Zr4Ir4Sn2Sb2O (Cmm2, #35), NSP calculation | r2SCAN | energy of formation -1.0 eV/atom
quartz-type gallium(III) arsenate | r2SCAN+rVV10 | volume 13 Å³/atom; vs experiment: volume = 13.61 Å³/atom (173 K, diffraction)
CsLiWO4 (P31c) | PBEsol | volume 19 Å³/atom
(3 2 1) body-centered cubic molybdenum surface | PBE | surface energy 3.0 J/m2; vs experiment: Mo (Im-3m): mean surface energy = 1.96 J/m² (at melting point)